Computed values

formula  symmetry  method  calculated band gap [eV]  expt.
Ba4FeRe2O12  C2/m  HSE  1.21  -
stishovite (SiO₂)  -  HSE  7.66  optical gap = 8.75 eV (single crystal, 290 K, optical absorption threshold)
C₁₃H₁₂N₂O₂  P1̄  HSE  3.51  -
silver palladium iridium oxide (Ag₃Pd₃IrO₈)  C2/m  HSE  0.84  -